DFT results

Crystal & Space group & Functional & Remark & Result & measured \\
\hline
orthorhombic Y₂Co₂In & Cmmm & r2SCAN & - & largest atomic magnetic moment 1.55 μB; saturation magnetization 0.00 T; magnitude of the spin polarization at the Fermi level 0.00 %; energy advantage of parallel spin alignment over the best alternative arrangement -35 meV per magnetic atom & - \\
orthorhombic CoIn₁₁W₁₂O₄₈ & Cmmm & r2SCAN+U & the magnetic order is undecided & largest atomic magnetic moment 2.60 μB; saturation magnetization 0.19 T; magnitude of the spin polarization at the Fermi level 100 %; energy advantage of parallel spin alignment over the best alternative arrangement 1 meV per magnetic atom & - \\
tetragonal Cd₄MnTeSe₄ & I4̄ & r2SCAN+rVV10 & the magnetic order is undecided & largest atomic magnetic moment 4.31 μB; saturation magnetization 0.20 T; energy advantage of parallel spin alignment over the best alternative arrangement -4 meV per magnetic atom & - \\
monoclinic Ac₅Rh₂O₁₂ & C2/m & r2SCAN & the magnetic order is undecided & largest atomic magnetic moment 0.70 μB; saturation magnetization 0.11 T; magnitude of the spin polarization at the Fermi level 100 %; energy advantage of parallel spin alignment over the best alternative arrangement -4 meV per magnetic atom & - \\
cubic MgFe₇Co₂₄ & Pm3̄m & r2SCAN & - & largest atomic magnetic moment 2.94 μB; saturation magnetization 2.00 T; magnitude of the spin polarization at the Fermi level 53 %; energy advantage of parallel spin alignment over the best alternative arrangement 56 meV per magnetic atom & - \\
trigonal Ti₃VGa₂N₂ & P3m1 & r2SCAN & - & largest atomic magnetic moment 0.85 μB; saturation magnetization 0.00 T; magnitude of the spin polarization at the Fermi level 0.00 %; energy advantage of parallel spin alignment over the best alternative arrangement -44 meV per magnetic atom & - \\
tetragonal TaMnPt₆ & P4/mmm & r2SCAN & - & largest atomic magnetic moment 4.25 μB; saturation magnetization 0.47 T; magnitude of the spin polarization at the Fermi level 7 %; energy advantage of parallel spin alignment over the best alternative arrangement 5 meV per magnetic atom & - \\
monoclinic Cu₈MnAl₁₅O₃₂ & C2/m & r2SCAN+U & the magnetic order is undecided & largest atomic magnetic moment 2.70 μB; saturation magnetization 0.09 T; magnitude of the spin polarization at the Fermi level 100 %; energy advantage of parallel spin alignment over the best alternative arrangement -4 meV per magnetic atom & - \\
tetragonal V₂SiO₅ & I4₁/amd & HSE06 & - & largest atomic magnetic moment 1.49 μB; saturation magnetization 0.00 T; energy advantage of parallel spin alignment over the best alternative arrangement -119 meV per magnetic atom & - \\
Gd(SO4)F & P21/c & r2SCAN & the magnetic order is undecided & largest atomic magnetic moment 6.88 μB; saturation magnetization 0.00 T; energy advantage of parallel spin alignment over the best alternative arrangement 0.0 meV per magnetic atom & - \\
FeCo7 & Im-3m & r2SCAN+rVV10 & - & largest atomic magnetic moment 2.99 μB; saturation magnetization 2.17 T; magnitude of the spin polarization at the Fermi level 69 %; energy advantage of parallel spin alignment over the best alternative arrangement 189 meV per magnetic atom & - \\
monoclinic FeNiAs₄ & P2₁/c & r2SCAN & - & largest atomic magnetic moment 1.07 μB; saturation magnetization 0.00 T; magnitude of the spin polarization at the Fermi level 0.00 %; energy advantage of parallel spin alignment over the best alternative arrangement -48 meV per magnetic atom & - \\
hexagonal ScMn₆Ge₆ & P6/mmm & r2SCAN & - & largest atomic magnetic moment 2.42 μB; saturation magnetization 0.00 T; magnitude of the spin polarization at the Fermi level 0.00 %; energy advantage of parallel spin alignment over the best alternative arrangement -15 meV per magnetic atom & ordered moment 1.94 μB (for Mn, 300 K, neutron powder diffraction) \\
monoclinic LiLa₂MoO₆ & P2₁/c & r2SCAN+U & - & largest atomic magnetic moment 0.51 μB; saturation magnetization 0.09 T; energy advantage of parallel spin alignment over the best alternative arrangement 1 meV per magnetic atom & - \\
triclinic Lu₁₆Cu₁₅NbO₄₈ & P1̄ & r2SCAN+U & the magnetic order is undecided & largest atomic magnetic moment 0.62 μB; saturation magnetization 0.03 T; energy advantage of parallel spin alignment over the best alternative arrangement 0.0 meV per magnetic atom & - \\
cubic CoZn₄ & P2₁3 & r2SCAN+rVV10 & - & largest atomic magnetic moment 1.02 μB; saturation magnetization 0.00 T; magnitude of the spin polarization at the Fermi level 0.00 %; energy advantage of parallel spin alignment over the best alternative arrangement -15 meV per magnetic atom & - \\
cubic Ba₂FeNbO₆ & Fm3̄m & r2SCAN & - & largest atomic magnetic moment 3.95 μB; saturation magnetization 0.00 T; energy advantage of parallel spin alignment over the best alternative arrangement -32 meV per magnetic atom & - \\
Ti2Cu3 & I4/mmm & r2SCAN & the magnetic order is undecided & largest atomic magnetic moment 0.48 μB; saturation magnetization 0.00 T; magnitude of the spin polarization at the Fermi level 0.00 %; energy advantage of parallel spin alignment over the best alternative arrangement -3 meV per magnetic atom & - \\
cubic Co₁₇Ni₁₂ & I4̄3m & r2SCAN & - & largest atomic magnetic moment 2.04 μB; saturation magnetization 1.48 T; magnitude of the spin polarization at the Fermi level 72 %; energy advantage of parallel spin alignment over the best alternative arrangement 32 meV per magnetic atom & - \\
tetragonal VMo₂O₆ & P4₂/mnm & r2SCAN+U+rVV10 & - & largest atomic magnetic moment 1.13 μB; saturation magnetization 0.59 T; magnitude of the spin polarization at the Fermi level 100 %; energy advantage of parallel spin alignment over the best alternative arrangement 17 meV per magnetic atom & - \\
Mg4ScAl3Cr4S16 & P2/m & HSE06 & - & largest atomic magnetic moment 2.85 μB; saturation magnetization 0.00 T; energy advantage of parallel spin alignment over the best alternative arrangement -6 meV per magnetic atom & - \\
Nd4CuTe3 & Cmmm & r2SCAN & 4f moments left out; the magnetic order is undecided & largest atomic magnetic moment 0.05 μB; saturation magnetization 0.03 T; magnitude of the spin polarization at the Fermi level 22 % & - \\
trigonal Sc₂Ti₄O₉ & P3̄c1 & r2SCAN & the magnetic order is undecided & largest atomic magnetic moment 0.62 μB; saturation magnetization 0.15 T; magnitude of the spin polarization at the Fermi level 82 % & - \\
tetragonal Ti₃BiTe & P4/nmm & r2SCAN & - & largest atomic magnetic moment 1.04 μB; saturation magnetization 0.00 T; magnitude of the spin polarization at the Fermi level 0.00 %; energy advantage of parallel spin alignment over the best alternative arrangement -18 meV per magnetic atom & - \\